{"formula": "TiTa3", "sg": "R-3m", "xc": "revTPSS", "electronic DOS in a window of about ±0.2 eV centered on the Fermi energy [states/eV per atom]": 1.547, "average electron speed at the Fermi level [10⁵ m/s]": 4.010}
{"formula": "L10 NiFe", "xc": "PBE", "electronic DOS in a window of about ±0.2 eV centered on the Fermi energy [states/eV per atom]": 0.619, "average electron speed at the Fermi level [10⁵ m/s]": 4.705, "spin polarization P close to the Fermi level [%]": -35.26, "max. atomic spin moment m_s [Bohr magnetons]": 2.627, "experimental value": "NiFe (alloy, Fm-3m): ordered moment = 2.6 μB (for Fe, neutron diffuse scattering)"}